First-principles data

[DFT (r2SCAN)] Ag2MgSnTe4 (I-42m): magnetic moment = 0.00 μB/atom
[r²SCAN+rVV10] NaSbTe2 (R-3m): volume = 31.0 Å³/atom
[r²SCAN+rVV10] TcCo2Te4 (C2/m, #12): formation energy = -0.05 eV/atom
[r²SCAN+rVV10] CuPd5Ba12 (C2/m, #12): bulk modulus = 13 GPa
[r²SCAN+rVV10] Ti2MoPb (P4/mmm): volume = 17.6 Å³/atom
[DFT (r2SCAN)] Cu2Tb3Ge4 (C2/m, #12), (0 0 1) face (remark: on (001), with the saddle 0.54 eV below the gas): barrier to splitting gaseous H2O in r2SCAN = 0.00 eV
[r²SCAN+rVV10] CuSbS (Pnma, #62), neutral Sb monovacancy, Sb-rich growth conditions: formation energy = 0.73 eV
[r²SCAN+rVV10] RuV3Ta2 (P6_3/mmc, #194): shear modulus = 88 GPa, Young's modulus = 236 GPa
[the study of adsorption in HSE06+D4 (starting from r²SCAN's structures)] TaTi5C3 (C2/m, #12), (0 1 0) face: adsorption energy of H by HSE06+D4 = -1.35 eV, adsorption energy of N by HSE06+D4 = -2.78 eV, adsorption energy of H less that of N by HSE06+D4 = 1.43 eV
[r²SCAN+rVV10] AlCo3Sc2 (R-3m, #166) (remark: the magnetic order is undecided): largest atomic moment = 1.57 μB, magnetisation = 0.00 T, size of the spin polarisation at Fermi level = 0.00 %, lead of parallel spins over the best other order = -3 meV per magnetic atom
[DFT (r2SCAN)] CuIrLa (Imma, #74): calculated band gap = 0.00 eV
[DFT-LDA] CoNiSi4 (P4/mmm): bulk modulus = 192 GPa
[DFT (r2SCAN)] Rb2Ga2B2P4O18H2 (P1, #1): volume = 11.5 Å³/atom [observed: Rb2Ga2B2P4O18H2 (P21/c): volume = 12.10 Å³/atom (295 K, diffraction)]
[the study of a defect in DD-RSH-CAM (with r²SCAN's lattice and size correction)] Zn2SiO4 (Pbca), Ge on Zn's site: defect's donor level by DD-RSH-CAM, below the conduction-band bottom = 2.26 eV, defect's deepest level by DD-RSH-CAM, from the nearer band edge = 2.26 eV
[RPBE] RuMgB (Fddd, #70): adsorption energy of H less that of CO by RPBE = 1.17 eV
[r²SCAN+rVV10] Ti3HfBa4O12 (I4mm, #107): calculated band gap = 2.51 eV